Computed values

MgO₈P₂Sn [C2/m]
functional: MACE-MPA-0 (machine-learned potential)
shear modulus (Hill average): 55.97 GPa
Young's modulus (Hill average): 133.7 GPa
Poisson's ratio (Hill average): 0.195
longitudinal speed of sound in a polycrystal: 6.194 km/s
transverse speed of sound in a polycrystal: 3.813 km/s
elastic Debye temperature: 547.6 K

AgZn5 [F-43m]
functional: HSE12s
calculated band gap: 0.00 eV

BiTi₂ [I4/mmm], under 6 GPa
functional: DFT-r2SCAN
lattice constant a: 4.008 Å
lattice constant c: 14.36 Å
density: 8.775 g/cm³
mean distance to the nearest neighbour: 2.822 Å
shortest distance from Ti to its first shell of neighbours: 2.817 Å
longest distance from Ti to its first shell of neighbours: 3.025 Å

gamma-MgH2 [Pbcn], +1.6% uniaxial strain along [010]
functional: TM
volume: 9.6 Å³ per atom
measured: unstrained MgH2 (P42/mnm): volume = 10.27 Å³/atom (diffraction)

MgMnRu₂ [R-3m]
functional: DFT-r2SCAN
density of states within about 0.4 eV of the Fermi level: 0.943 states/eV per atom
largest spin moment on one atom: 3.006 μB

InS₂Y [Cmme]
functional: SevenNet-0 (machine-learned potential)
volume: 23.3 Å³ per atom

rock-salt CoO [Fm-3m], +0.8% (110) biaxial strain
functional: DFT-PBEsol
remark: not the ground state
net moment: 1.33 μB per atom

MgMoN2 [P63/mmc]
functional: DFT-PBEsol
mean electron mass: 0.59 electron masses

C₁₂H₁₂Br₂Cl₂AuN₂ [P-1], -1.2% [100] uniaxial strain
functional: HSE06+D3(BJ)
density of states within about 0.4 eV of the Fermi level: 0.091 states/eV per atom

FeIn₄ [Im-3m]
functional: DFT-PBEsol
energy of formation: 0.07 eV per atom

VZnCd2Pb3 [C2/m]
functional: DFT-PBEsol
remark: not the ground state
volume: 24.2 Å³ per atom

Cs₂H₂Te [C2/c]
functional: DFT-HSE06
calculated band gap: 3.48 eV

FeNi₄Pd₄ [I4/mmm]
functional: EAM (force field)
volume: 12.9 Å³ per atom

Ag₂Co₅Cu [Cmmm]
functional: DFT (LDA)
bulk modulus: 208 GPa

TaCu3 [Fm-3m]
functional: vdW-DF2
remark: doubtful: it includes the strain energy of another functional's geometry
energy of formation: 0.21 eV per atom

NbO₄V [Cmm2], moments aligned ↑↑↓
functional: EV93
density of states within about 0.4 eV of the Fermi level: 0.568 states/eV per atom
spin polarisation near the Fermi level: 28.77 %
largest spin moment on one atom: 1.554 μB

Mg3NbN3 [Cmcm]
functional: PET-OMat-S (machine-learned potential)
volume: 13.3 Å³ per atom

In5AlP5As [P3m1]
functional: DFT-r2SCAN
hole mass (harmonic mean over directions): 0.230 m_e

C₃N₃V₂W₄ [P3m1]
functional: PET-OMat-S (machine-learned potential)
remark: without LO-TO splitting
top optical phonon: 737 cm⁻¹

Ag₂C₂O₆Sr [P-3]
functional: r²SCAN+rVV10
calculated band gap: 2.63 eV

Mo₂NbSe₈W [Imm2]
functional: GFN1-xTB (tight binding)
remark: doubtful: it relaxed to a cell whose proportions differ from the given one's by over 8%
volume: 18.9 Å³ per atom

MgHgTe2 [Amm2]
functional: optB86b-vdW
mean electron mass: 0.04 electron masses

AuSeTl [Cmcm], constrained to the KAuSe lattice
functional: DFT-r2SCAN
remark: doubtful
hole mass (harmonic mean over directions): 0.591 m_e

C₄NbSiTa₂ [P3m1]
functional: PET-OMat-S (machine-learned potential)
shear modulus (Hill average): 60.91 GPa
Young's modulus (Hill average): 165.3 GPa
elastic constant C11: 289.0 GPa
elastic constant C12: 118.2 GPa
elastic constant C13: 157.2 GPa
elastic constant C33: 302.9 GPa

Al₅CoPd₃Pt [Pmm2]
functional: MACE-MPA-0 (machine-learned potential)
energy of formation: -0.83 eV per atom

WTi2Ge2Si4 [C2/m], on the lattice of WMo2Ge2Si4
functional: DFT-r2SCAN
density of states within about 0.2 eV of the Fermi level: 0.389 states/eV per atom

Ca₃CdO₄ [Pmmm]
functional: DFT-r2SCAN
volume: 13.7 Å³ per atom

CoLi₄N₂ [Immm]
functional: DFT-PBEsol
transverse speed of sound in a polycrystal: 3.511 km/s
elastic Debye temperature: 511.4 K

CuInOTe [P4/nmm]
functional: DFT-HSE06
remark: doubtful: it includes the strain energy of another functional's geometry
energy of formation: -0.64 eV per atom

GaInN₃Y [Imm2]
functional: DFT-r2SCAN
calculated smallest direct gap: 1.166 eV

Mg3STe2 [Imm2]
functional: DFT-r2SCAN
density: 3.377 g/cm³
mean distance to the nearest neighbour: 2.573 Å
lattice constant a: 4.378 Å
lattice constant b: 13.18 Å
lattice constant c: 6.141 Å
mean distance from the Mg site to its 4 nearest neighbours: 2.684 Å

MnRh3O8 [R-3m]
functional: DFT-HSE06
net moment: 0.18 μB per atom